Simulation summary

[r2SCAN meta-GGA] Ca2PdZn6 (space group P-3m1, #164): ħω_p (intraband, unscreened) = 5.07 eV, smallest principal value of unscreened ħω_p = 4.66 eV, lowest-energy plasmon = 11.56 eV, localised surface plasmon Q factor (−ε1/ε2) for 633 nm light = 1.3, solar energy absorption of an opaque layer = 24 %, daylight transmission at 10 nm thickness = 27 %
[r2SCAN meta-GGA] Nb4CAs2 (space group Pbam, #55): reflectance (λ = 450 nm) = 50 %, reflectance (λ = 550 nm) = 54 %, reflectance (λ = 633 nm) = 54 %, reflectance (λ = 650 nm) = 54 %
[r2SCAN meta-GGA] Fe3Ni2Rh2 (space group C2/m, #12): electric field gradient Vzz at Ni = -1.20 ×10²¹ V/m², EFG asymmetry (Ni) = 0.52, abs(CQ) for Ni = 4.69 MHz, highest pure quadrupole resonance frequency of nickel = 2.45 MHz, electric field gradient Vzz at Rh = 0.96 ×10²¹ V/m², EFG asymmetry (Rh) = 0.82
[r2SCAN meta-GGA] tricopper silicide (Cu3Si) (space group Pmmm, #47): compression modulus = 157 GPa
[r2SCAN meta-GGA] Mg2Zr2Rh3 (space group R-3m, #166): 4d-projected electron count per Zr site in the occupied bands = 3.0, Zr 4d-band center vs. EF (occupied states) = -2.66 eV, 4d-projected electron count per Rh site in the occupied bands = 8.5, Rh 4d-band center vs. EF (occupied states) = -2.72 eV
[r2SCAN+U shifted to the HSE06 gap] ZrVO4 (space group P2_1/c, #14): calculated absorption threshold measured from the band-gap energy = 0.17 eV, photon energy at which the direct absorption coefficient reaches 10 μm⁻¹ = 3.77 eV, α_direct at λ = 589 nm = 0.00 per μm, limiting efficiency of a 0.5-micrometre-thick solar cell based on the direct absorption spectrum = 10.7 %
[HSE06 hybrid DFT] Ba2CuGaS4 (space group P2_1/m, #11): calculated Eg^dir = 2.61 eV, calculated energy gap including spin-orbit interaction = 2.45 eV
[r2SCAN meta-GGA] Sr2Pd6GaP (space group R-3m, #166): electric field gradient Vzz at Sr = -0.84 ×10²¹ V/m², EFG asymmetry (Sr) = 0.00, abs(CQ) for Sr = 6.16 MHz, highest pure quadrupole resonance frequency of strontium = 1.03 MHz, electric field gradient Vzz at Ga = -16.9 ×10²¹ V/m², EFG asymmetry (Ga) = 0.00
[r2SCAN meta-GGA] HfNi6Ga6 (space group Immm, #71): Ni-site μ_spin magnitude (incl. SOC) = 0.21 μB, total spin mag. moment incl. SO coupling = 1.22 μB per formula unit
[r2SCAN meta-GGA] NiPd3Sn6 (space group P21/c): 5p-projected electron count per Sn site in the occupied bands = 2.5, Sn 5p-band center vs. EF (occupied states) = -3.34 eV
[r2SCAN meta-GGA] MgPtIn (space group P-62m): interband contribution to ε2 at 3 eV = 4.8, interband contribution to ε2 at 5 eV = 6.0
[r2SCAN meta-GGA] Mg3Nb2O8 (space group Cmce, #64): elastic constant C11 = 196 GPa, elastic constant C12 = 52.3 GPa, elastic constant C13 = 77.3 GPa, elastic constant C22 = 206 GPa, elastic constant C23 = 76.9 GPa, elastic constant C33 = 179 GPa
[r2SCAN meta-GGA] Sr5In2Ge (space group I4/mcm, #140): PDOS(EF) of strontium 4d orbitals per eV per atom of Sr = 0.52, PDOS(EF) of indium 5s orbitals per eV per atom of In = 0.022, PDOS(EF) of indium 5p orbitals per eV per atom of In = 1.05, PDOS(EF) of germanium 4s orbitals per eV per atom of Ge = 0.009, PDOS(EF) of germanium 4p orbitals per eV per atom of Ge = 0.51
[r2SCAN+rVV10] YGaI4 (space group C2/m, #12): electron effective mass parallel to the layers = 0.70 m_e, density of states effective mass for electrons = 4.4 m_e, Nc at 300 K = 2.3e+20 cm^-3, energy distance from the lowest conduction band to the next = 1.13 eV, effective hole mass = 0.56 m_e, effective hole mass in the layer plane = 0.46 m_e
[r2SCAN+rVV10 shifted to the HSE06 gap] KAu3Te2 (space group P-3m1, #164): n(E ⊥ c) at 589 nm = 3.74, index of refraction for c-polarized light (589 nm) = 3.29
[r2SCAN meta-GGA] Y2Ni3PtGa2 (space group P3m1, #156): Drude plasma frequency = 4.71 eV, square root of the mean-square Fermi velocity = 5.16 ×10⁵ m/s, ρλ = 12.4 ×10⁻¹⁶ Ω m², minimum plasma energy ħω_p = 3.53 eV, Drude plasma energy (maximum over directions) = 5.20 eV, ρ0λ along the best axis = 10.6 ×10⁻¹⁶ Ω m²
[r2SCAN meta-GGA] Pb2InGeS5 (space group Cmc21): PDOS(EF) of sulfur 3p orbitals per eV per atom of S = 0.066
[r2SCAN+rVV10] Mg4MnSe5 (space group Cm, #8): mean atoms-in-molecules (AIM) charge on Mg = 1.65 e, mean atoms-in-molecules (AIM) charge on Mn = 1.14 e, mean atoms-in-molecules (AIM) charge on Se = -1.55 e
[r2SCAN meta-GGA] MgTi2Pt2 (space group P4/mbm, #127): perceptual lightness L* = 80, a* coordinate in CIELAB color space = -3, b* value = 7, CIE 1976 a,b chroma = 7
[r2SCAN meta-GGA] La2PdPt4As3 (space group P-4m2, #115): interband contribution to ε2 at 0.5 eV = 45, interband contribution to ε2 at 0.75 eV = 27, interband contribution to ε2 at 1 eV = 19, interband contribution to ε2 at 1.25 eV = 15, interband contribution to ε2 at 1.5 eV = 19, interband contribution to ε2 at 2 eV = 17
[r2SCAN meta-GGA] La6Au2CN (space group P2_1/c, #14): 5d-projected electron count per La site in the occupied bands = 2.0, La 5d-band center vs. EF (occupied states) = -1.71 eV, 4f-projected electron count per La site in the occupied bands = 0.2, La 4f-band center vs. EF (occupied states) = -1.68 eV, 5d-projected electron count per Au site in the occupied bands = 9.5, Au 5d-band center vs. EF (occupied states) = -4.79 eV
[GW (G₀W₀@r2SCAN)] Ba2OTe (space group P4/nmm, #129): calculated band gap Eg = 3.3 eV; vs experimental value: band gap 2.93 eV (single crystal, optical absorption edge)
[r2SCAN+rVV10] CaSnBi2 (space group P4/mmm): compression modulus = 47 GPa
[r2SCAN+rVV10] C16H14CuIN2S3 (space group P-1, #2): elastic constant C11 = 20.4 GPa, elastic constant C12 = 12.7 GPa, elastic constant C13 = 10.0 GPa, elastic constant C22 = 25.8 GPa, elastic constant C23 = 9.1 GPa, elastic constant C33 = 15.6 GPa
[r2SCAN meta-GGA] Rh4Zn5Ge (space group C2/m): elastic constant C44 = 74.1 GPa, elastic constant C55 = 39.4 GPa, elastic constant C66 = 71.5 GPa, elastic constant C15 = 13.2 GPa, elastic constant C25 = 3.7 GPa, elastic constant C35 = -35.1 GPa
[r2SCAN+rVV10] CsRb2AlS3 (space group C2/m, #12): electric field gradient Vzz at Cs = 6.33 ×10²¹ V/m², EFG asymmetry (Cs) = 0.55, abs(CQ) for Cs = 0.525 MHz, highest pure quadrupole resonance frequency of cesium = 0.109 MHz, electric field gradient Vzz at Al = 1.97 ×10²¹ V/m², EFG asymmetry (Al) = 0.54
[r2SCAN+U] KIn2PuI6 (space group R3, #146): E_f = -1.1 eV per atom
[r2SCAN+U shifted to the HSE06 gap] SrCa7Mn5Ti3O22 (space group P1): refractive index n at 39° from [100] (λ = 589 nm) = 2.39, 589 nm refractive index for polarization 40° off the c-axis = 2.47, refractive index for 589 nm light polarised at an angle of 13° to the b-axis = 2.61
[r2SCAN meta-GGA] YZrAs (space group P4/nmm, #129): interband contribution to ε2 at 0.5 eV = 26, interband contribution to ε2 at 0.75 eV = 25, interband contribution to ε2 at 1 eV = 20, interband contribution to ε2 at 1.25 eV = 23, interband contribution to ε2 at 1.5 eV = 20, interband contribution to ε2 at 2 eV = 11
[r2SCAN meta-GGA] Sr2AgZnN (space group P2_1/m, #11): Drude plasma frequency = 2.65 eV, square root of the mean-square Fermi velocity = 4.33 ×10⁵ m/s, ρλ = 33.3 ×10⁻¹⁶ Ω m², minimum plasma energy ħω_p = 1.44 eV, Drude plasma energy (maximum over directions) = 3.83 eV, ρ0λ along the best axis = 17.9 ×10⁻¹⁶ Ω m²
[r2SCAN meta-GGA] Mg3Hf5 (space group Pmm2, #25): Drude plasma frequency = 2.18 eV, square root of the mean-square Fermi velocity = 2.49 ×10⁵ m/s, ρλ = 28.8 ×10⁻¹⁶ Ω m², minimum plasma energy ħω_p = 1.18 eV, Drude plasma energy (maximum over directions) = 3.38 eV, ρ0λ along the best axis = 13.2 ×10⁻¹⁶ Ω m²
[r2SCAN meta-GGA] LaRhAu2 (space group C2/c) (remark: elastically unstable): elastic constant C44 = -8.0 GPa, elastic constant C55 = 32.1 GPa, elastic constant C66 = 23.4 GPa, elastic constant C15 = -20.8 GPa, elastic constant C25 = 9.7 GPa, elastic constant C35 = 4.7 GPa